AgMnOsO4 (space group P4122) | DFT (r2SCAN) | magnetic moment 0.8 μB/atom
alpha-Ga2O3 (space group R-3c, No. 167), +2.4% uniaxial strain along [11-20], other dimensions held | vdW-DF-cx | electron effective mass 0.21 m_e [observed: Ga2O3 (alpha (corundum, rhombohedral), R-3c): electron mass 0.297 m_e (film, in the basal plane, infrared ellipsometry)]
wurtzite GaP (space group P6_3mc, No. 186), -0.8% uniaxial strain along [0001] | DFT (PBEsol) (remark: doubtful) | ε(0) 12 [observed: unstrained GaP (cubic, F-43m): static permittivity 11.11]
Cr8Fe3Ge3Si2 (space group Pm-3m, No. 221) | DFT (PBE) | average volume per atom 12 Å³ per atom
Ga5AlP2As4 (space group R3), at 4 GPa | HSE06@PBE | theoretical min. direct gap 1.822 eV
Y3AlN4 (space group R-3m) | DFT (PBE) | average volume per atom 13 Å³ per atom
CsCl-type CoSi (space group Pm-3m, No. 221), at 1.5 GPa | DFT (r2SCAN) | density of states within about 0.2 eV of the Fermi energy 0.414 states/eV per atom | average Fermi velocity 3.153 10⁵ m/s | spin polarization ratio near the Fermi energy -54.97 % | largest single-site spin moment (m_max) 0.915 μ_B
BeZnSTe (space group Cm), +1.6% biaxial strain in the (001) plane | DFT (r2SCAN) | theoretical E_gap 2.2 eV
Y3InN4 (space group Pm-3m, No. 221) | PET-OMAD-S (machine-learned potential) | average volume per atom 14 Å³ per atom
RbOs2Se6 (space group Fd-3m) | r²SCAN+rVV10 | density of states within about 0.4 eV of the Fermi energy 0.875 states/eV per atom
LiFeN (space group P6_3mc, No. 186), +1.5% uniaxial strain along [0001] | DFT (PBEsol) | average volume per atom 11 Å³ per atom
MgOsO3 (space group R-3, No. 148) | SevenNet-l3i5 (machine-learned potential) (remark: doubtful: it relaxed to a cell whose proportions differ from the given one's by over 8%) | lowest Γ-point phonon frequency excluding acoustic modes (imaginary reported as negative) 132.0 cm^-1